DFT results

r2SCAN+rVV10 run on MgPdPtSb (space group F-43m) finished: bulk modulus = 135 GPa
r2SCAN+rVV10 run on LiGa3SnP4 (space group P63mc) finished: bulk modulus = 63 GPa
r2SCAN run on epsilon-titanium(II) oxide finished: bulk modulus = 234 GPa
r2SCAN+U run on VB2O4 (space group Cc) finished: bulk modulus = 168 GPa
r2SCAN run on Pb3Ga4Al6GeO20 (space group C2/m) finished: bulk modulus = 123 GPa
r2SCAN+U run on vanadyl arsenate (VO(AsO4)) (space group P4/n) finished: bulk modulus = 42 GPa
r2SCAN+U run on ZnNi3O2(SeO3)2 (space group R-3m) finished: bulk modulus = 101 GPa
r2SCAN run on Sr2ZnF2 (space group I4/mmm) finished: bulk modulus = 37 GPa
r2SCAN run on Li2MgTa2Nb2O8 (space group Pm) finished: bulk modulus = 176 GPa
r2SCAN run on Y2Bi2Te (space group P4/nmm) finished: bulk modulus = 57 GPa
r2SCAN run on Y2AlTeSeBr3Cl2 (space group C2/c) finished: bulk modulus = 10 GPa
r2SCAN+rVV10 run on MgIn4P4Te (space group Imm2) finished: bulk modulus = 62 GPa
r2SCAN run on Y2CrO5 (space group Pnma) finished: bulk modulus = 144 GPa
r2SCAN run on ordered RuGe0.4375Si0.5625 (space group R3) finished: bulk modulus = 205 GPa
r2SCAN+rVV10 run on Sr2Pr2As3Br (space group R-3m) finished: bulk modulus = 49 GPa
r2SCAN run on Tl2Ag2HgZn3As4Se12 (space group C2) finished: bulk modulus = 30 GPa
r2SCAN+rVV10 run on Ca3Ge2Cl12 (space group C2/m) finished: bulk modulus = 12 GPa
r2SCAN run on Ta3Al2 (space group Cmmm) finished: bulk modulus = 176 GPa
r2SCAN+rVV10 run on Ba2ZnSbO6 (space group Fm-3m) finished: bulk modulus = 115 GPa
r2SCAN run on RbLuF4 (space group P21/c) finished: bulk modulus = 31 GPa
r2SCAN run on Cs3AlCH2Te2 (space group Pbca) finished: bulk modulus = 11 GPa
r2SCAN+rVV10 run on wurtzite beryllium selenide finished: bulk modulus = 81 GPa; vs lab value: BeSe (zinc blende (B3), F-43m): bulk modulus 92.2 GPa (powder, 300 K)
r2SCAN run on Tc5Si3 (space group P63/mcm) finished: bulk modulus = 277 GPa
PBEsol run on Ti5PS4 (space group P-6m2) finished: bulk modulus = 154 GPa